crystal	symmetry	case	theory	remark	volume [Å³ per atom]	experiment
WCuAl	Imma	-	DFT-r2SCAN	-	13.3	-
RuNiCu	Imm2	under uniaxial strain of +1.6% in the [010] direction	DFT-r2SCAN	-	12.0	-
PtNi3O6	R3	-	r²SCAN+rVV10	not the ground state	9.6	-
α-WB	I41/amd	under uniaxial strain of +4.5% in the [100] direction	r²SCAN+rVV10	-	10.5	unstrained WB (I41/amd): volume = 10.27 Å³/atom (diffraction)
CuO2	R-3m	-	r²SCAN+rVV10	-	9.6	CuO2 (Fmmm): volume = 18.93 Å³/atom (diffraction)
Co4AlB	I422	spins parallel	SOGGA	-	9.9	-
YZrNO2	I212121	-	MACE-MPA-0 (machine-learned potential)	-	13.7	-
CrFe5Ni	R3m	-	DFT-r2SCAN	doubtful	11.9	-
ZrSn3O8	Cm	-	DFT-PBEsol	-	14.3	-
Y4N3	R-3m	at 16 GPa	DFT-r2SCAN	-	15.5	-
GeH3F2NOS	P-1	at 0.5 GPa	r²SCAN+rVV10+SOC	-	12.7	-
Ge2TiSiO8	Pmmm	-	DFT-r2SCAN	-	9.3	-
AlH2Br	C2/m	-	HSE06+D3	-	21.7	-
GaInPAs	Pmm2	-	DFT-HSE06	-	24.2	-
Ni4In3Sn3	P2/c	-	DFT-HSE06	-	17.8	-
Y5Pt4	C2/m	-	MACE-MPA-0 (machine-learned potential)	-	24.5	-